| Compound | Space group | Case | Theory | Calculated band gap [eV] | measured |
|---|---|---|---|---|---|
| YScGeSiO7 | P1 | - | HSEsol | 6.31 | - |
| orthorhombic titania | #62 | (010) surface plane, 7.4 Å film | RPBE+U | 3.96 | bulk TiO2 (anatase, I41/amd): band gap 3.2 eV (bulk) |
| monoclinic ordered W0.5Mo0.5Se2 | #12 | nanosheet, 2 layers | PBE+D3(BJ) | 1.16 | W0.5Mo0.5Se2 (monolayer, P63/mmc): optical gap 1.57 eV (monolayer, 300 K, photoluminescence) |
| monoclinic CdPTe3 | #12 | - | HSE06@PBE | 0.90 | - |
| monoclinic Al6Cu | #12 | (100) surface plane, 11.2 Å film | PBE | 0.00 | - |
| zinc-blende gallium(III) arsenide | #216 | (110) surface plane, 4.1 Å film | PBE | 1.51 | bulk GaAs (F-43m): band gap 1.4 eV (300 K) |
| monoclinic GaAl2P3O12 | #5 | - | PBEsol | 4.93 | - |
| orthorhombic ordered LiTa0.5Nb0.5O3 | #38 | - | HSE06@PBE | 5.40 | - |
| monoclinic ordered Sc0.6In0.4N | #12 | (100) surface plane, 18.7 Å film | PBE | 0.00 | - |
| Al3InAsSb3 | R3m | (11-20) surface, 8.7 Å film | HSEsol | 0.90 | - |
| monoclinic ordered Sn0.25Si0.75 | #10 | (100) surface plane, 22.8 Å film, hydrogen-capped | LDA | 0.22 | - |
| K4HfCS6 | Imm2 | (010) surface, 5.7 Å film | HSE06@PBE | 2.90 | - |
| ZrTiSe4 | P2/m | - | vdW-DF-C09 | 0.00 | - |
| monoclinic SnPbO2 | #11 | nanosheet, 2 layers | PBEsol | 1.26 | - |
| Co3Ag | I4/mmm | (100) surface, 3.7 Å film | PW91 | 0.00 | - |
| hexagonal Bi3Na | #194 | (0001) surface plane, 8.4 Å film | PBEsol | 0.00 | - |